Within PET-OMat-S (machine-learned potential), orthorhombic La2AuAg3 (#25) (at 2 GPa) is found to have a mean atomic volume of 23.9 Å³/atom. Within DFT-LDA, orthorhombic Sc4As3S (#65) (biaxially strained by -2% in the (001) plane) is found to have a mean atomic volume of 18.2 Å³/atom. hexagonal SrPdTe (#187) was studied in AM05+SOC, where its mean atomic volume equals 26.1 Å³/atom. monoclinic Na2CdSiSe2Te2 (#5) was studied in SevenNet-0+D3(BJ) (machine-learned potential), where its mean atomic volume equals 27.0 Å³/atom. cubic Zr3TiO (#221) was studied in HISS, where its mean atomic volume equals 17.9 Å³/atom. Within DFT (PBEsol), rhombohedral GaAlAs2 (#166) is found to have a mean atomic volume of 18.5 Å³/atom. hexagonal LuIr (#194) was studied in AM05, where its mean atomic volume equals 21.2 Å³/atom. Experimentally, LuIr (Pm-3m) has a volume of 18.50 Å³/atom (diffraction). Within r2SCAN meta-GGA, rhombohedral Mg2Zn3S4Se (#160) is found to have a mean atomic volume of 21.4 Å³/atom. Within HSE06 hybrid DFT, tetragonal CaZr2Ru2 (#139) is found to have a mean atomic volume of 21.9 Å³/atom. Within HSE06 hybrid DFT, tetragonal Ta4FeCo (#97) is found to have a mean atomic volume of 15.3 Å³/atom. monoclinic molybdenum triiodide (#12) was studied in rVV10, where its mean atomic volume equals 34.4 Å³/atom. orthorhombic CdHgS2 (#26) was studied in DFT (PBEsol), where its mean atomic volume equals 25.0 Å³/atom. SrNi2Si2N (I4/mmm) (+2% uniaxial strain along [100]) was studied in DFT-LDA, where its mean atomic volume equals 14.1 Å³/atom. monoclinic Cd3BiClI2 (#6) was studied in HSE12s, where its mean atomic volume equals 40.7 Å³/atom. orthorhombic InB3AsBi3 (#38) was studied in MACE-MPA-0 (machine-learned potential), where its mean atomic volume equals 22.8 Å³/atom. Within SCAN, TiP-type ZrAs (P63/mmc) (at 10 GPa) is found to have a mean atomic volume of 18.9 Å³/atom. Experimentally, ZrAs (P63/mmc) at ambient pressure has a volume of 20.16 Å³/atom (diffraction).